DFT results

* SrBiFeTiO6 in Pc, transition: Néel: HSE06 fit to orders mean-field Néel temperature by the fit to orders in HSE06 544 K, Curie-Weiss temperature by the fit to orders in HSE06 -585 K, magnon bandwidth by the fit to orders in HSE06 56 meV, magnon speed by the fit to orders in HSE06 23.6 km/s
* trirutile Cr₂WO₆, transition: Néel: HSE06 fit to orders mean-field Néel temperature by the fit to orders in HSE06 65 K, Curie-Weiss temperature by the fit to orders in HSE06 -53 K, magnon bandwidth by the fit to orders in HSE06 14 meV, magnon speed by the fit to orders in HSE06 4.6 km/s; vs observed: Curie-Weiss temperature -196 K
* quadruple perovskite NdCu₃Fe₄O₁₂, transition: Néel: HSE06 fit to orders mean-field Néel temperature by the fit to orders in HSE06 658 K, Curie-Weiss temperature by the fit to orders in HSE06 -724 K, magnon bandwidth by the fit to orders in HSE06 68 meV, magnon speed by the fit to orders in HSE06 21.6 km/s
* Na₂Ni₇O₁₄ in P1̄, transition: Néel: HSE06 fit to orders mean-field Néel temperature by the fit to orders in HSE06 12 K, Curie-Weiss temperature by the fit to orders in HSE06 -8 K, magnon bandwidth by the fit to orders in HSE06 5 meV, magnon speed by the fit to orders in HSE06 1.5 km/s
* Ba₃FeSbO₇ in I4mm, transition: Néel: HSE06 fit to orders mean-field Néel temperature by the fit to orders in HSE06 562 K, Curie-Weiss temperature by the fit to orders in HSE06 -607 K, magnon bandwidth by the fit to orders in HSE06 58 meV, magnon speed by the fit to orders in HSE06 25.2 km/s
* manganese(IV) oxide in I4/m, transition: Néel: HSE06 fit to orders mean-field Néel temperature by the fit to orders in HSE06 111 K, Curie-Weiss temperature by the fit to orders in HSE06 -59 K, magnon bandwidth by the fit to orders in HSE06 22 meV, magnon speed by the fit to orders in HSE06 4.0 km/s; vs observed: MnO2 (phase not stated): Curie-Weiss temperature -480 K
* CuMnO₂ in C2/m, transition: Néel: HSE06 fit to orders mean-field Néel temperature by the fit to orders in HSE06 149 K, Curie-Weiss temperature by the fit to orders in HSE06 -164 K, magnon bandwidth by the fit to orders in HSE06 19 meV, magnon speed by the fit to orders in HSE06 8.2 km/s
* ferrous dititanate in Cmcm, transition: Néel: HSE06 fit to orders mean-field Néel temperature by the fit to orders in HSE06 63 K, Curie-Weiss temperature by the fit to orders in HSE06 -54 K
* BiFeO₄ in I4₁md, transition: Néel: HSE06 fit to orders mean-field Néel temperature by the fit to orders in HSE06 302 K, Curie-Weiss temperature by the fit to orders in HSE06 -433 K, magnon bandwidth by the fit to orders in HSE06 32 meV, magnon speed by the fit to orders in HSE06 9.7 km/s
* thortveitite-type manganese(II) diarsenate, transition: Néel: HSE06 fit to orders mean-field Néel temperature by the fit to orders in HSE06 20 K, Curie-Weiss temperature by the fit to orders in HSE06 -31 K, magnon bandwidth by the fit to orders in HSE06 2 meV, magnon speed by the fit to orders in HSE06 1.2 km/s; vs observed: Curie-Weiss temperature -28 K (by magnetic susceptibility)
* K3Mn2F7 in I4/mmm, transition: Néel: HSE06 fit to orders mean-field Néel temperature by the fit to orders in HSE06 114 K, Curie-Weiss temperature by the fit to orders in HSE06 -120 K, magnon bandwidth by the fit to orders in HSE06 12 meV, magnon speed by the fit to orders in HSE06 4.8 km/s
* popovite (Cu₅O₂(AsO₄)₂), transition: Néel: HSE06 fit to orders mean-field Néel temperature by the fit to orders in HSE06 74 K, Curie-Weiss temperature by the fit to orders in HSE06 -11 K